Calculated properties

Formula; Symmetry; Case; Theory; Remark; Result; experimental value
cubic Ti2VMn; #225; (110) facet; DFT (r2SCAN); -; work function φ 4.4 eV; -
monoclinic CaHfGe2; #11; -; DFT (r2SCAN); -; ΔE_f -0.6 eV atom⁻¹; -
tetragonal Mn3Fe2Ir2Ga; #115; -; DFT (r2SCAN); -; "max. atomic moment 3.65 Bohr magnetons; μ_0M_s 0.26 T; modulus of the electron spin polarization P(E_F) 46 %"; -
tetragonal BaLa2Se4; #122; -; DFT (r2SCAN); -; net magnetization 0.0 μ_B/atom; -
GeRuO4; Cmcm; -; DFT (r2SCAN); -; net magnetization 0.0 μ_B/atom; -
monoclinic LiNiVO4; #15; -; r2SCAN+U; -; ΔE_f -2.1 eV atom⁻¹; -
orthorhombic Zr3C; #70; -; DFT (r2SCAN); -; atomic volume 19 Å^3/atom; -
hexagonal Mn5Si3; P63/mcm; -; DFT (r2SCAN); -; net magnetization 1.8 μ_B/atom; -
rhombohedral La3MoO6; #148; -; DFT (r2SCAN); -; "max. atomic moment 1.77 Bohr magnetons; μ_0M_s 0.00 T; energy of the lowest non-ferromagnetic order relative to the ferromagnetic state -7 meV per magnetic atom"; -
rhombohedral B4CN4; #167; -; DFT (r2SCAN); -; net magnetization 0.0 μ_B/atom; -
trigonal V2Si3C3H2S4; #156; -; DFT (r2SCAN); the magnetic order is undecided; net magnetization 0.0 μ_B/atom; -
tetragonal Cr3Mn2; #139; (101) facet; r2SCAN+rVV10; -; surface energy per unit area 2.2 J/m2; -
tetragonal Pb2MnO4; #114; -; r2SCAN+U; -; ΔE_f -1.6 eV atom⁻¹; -
monoclinic Sr3Nb2As4; #14; -; DFT (r2SCAN); -; calculated minimum direct band gap 0.13 eV; -
Fe2O3; C2/m; -; r2SCAN+U+rVV10; -; "max. atomic moment 3.79 Bohr magnetons; μ_0M_s 0.00 T; energy of the lowest non-ferromagnetic order relative to the ferromagnetic state -200 meV per magnetic atom"; "Fe2O3 (maghemite): saturation magnetisation 0.478 T (300 K); Fe2O3 (α, R-3c): ordered moment 4.9 μB (for Fe, 4.2 K)"
CoNiB; Fmmm; -; DFT (r2SCAN); -; "shear modulus μ 125 GPa; Young's modulus (Y) 323 GPa"; -
triclinic VSb2Se7; #2; -; r2SCAN+rVV10; -; ΔE_f -0.4 eV atom⁻¹; -
monoclinic La2ScAlO6; #14; -; DFT (r2SCAN); -; atomic volume 12 Å^3/atom; -
orthorhombic Fe3V2O8; #36; -; hybrid DFT (HSE06); -; atomic volume 11 Å^3/atom; -
cubic V3Mn3Fe4Si2C2; #216; -; DFT (r2SCAN); -; ΔE_f -0.3 eV atom⁻¹; -
trigonal Co2B2O3Se3; #143; -; r2SCAN+rVV10; -; ΔE_f -1.4 eV atom⁻¹; -
HfMo2Mn; Fm-3m; -; DFT (r2SCAN); -; "density ρ 10.98 g cm⁻³; decomposition energy (negative if stable) 334 meV per atom; cohesive energy 5.01 eV atom⁻¹; electronic DOS g(E_F) 0.77 per eV per atom"; -
monoclinic Bi2WTe5; #5; -; r2SCAN+rVV10; -; "density ρ 7.91 g cm⁻³; decomposition energy (negative if stable) 61 meV per atom; cohesive energy 3.40 eV atom⁻¹"; -
orthorhombic Na4Li2Cu4SiTe7; #20; (100) facet; DFT (r2SCAN); -; surface energy per unit area 0.2 J/m2; -
tetragonal Ca2NiCoN2; #136; (101) facet; DFT (PBEsol); -; surface energy per unit area 1.6 J/m2; -
MgAl2S4; Pnma; -; r2SCANh; -; net magnetization 0.0 μ_B/atom; -
FePO4; P-1; -; r2SCAN+U; -; "max. atomic moment 3.38 Bohr magnetons; μ_0M_s 0.00 T; energy of the lowest non-ferromagnetic order relative to the ferromagnetic state -3 meV per magnetic atom"; FePO4 (Pnma): ordered moment 4.15 μB (for Fe, at 2 K, by neutron diffraction, on a powder)
hexagonal Nb4C3N; #194; -; DFT (r2SCAN); -; atomic volume 11 Å^3/atom; -
tetragonal AuAs2P; #122; (102) facet; r2SCAN+rVV10; -; surface energy per unit area 0.5 J/m2; -
tetragonal CoGa4Al; #140; (100) facet, nonmagnetic calculation; DFT (r2SCAN); -; work function φ 4.3 eV; -
trigonal MgSbTe; #156; -; r2SCAN+rVV10; -; "density ρ 5.49 g cm⁻³; decomposition energy (negative if stable) 36 meV per atom; cohesive energy 3.02 eV atom⁻¹; electronic DOS g(E_F) 0.08 per eV per atom"; -
hexagonal MnFe2Pd; #194; -; DFT (r2SCAN); -; "max. atomic moment 3.66 Bohr magnetons; μ_0M_s 0.00 T; modulus of the electron spin polarization P(E_F) 0.00 %; energy of the lowest non-ferromagnetic order relative to the ferromagnetic state -15 meV per magnetic atom"; -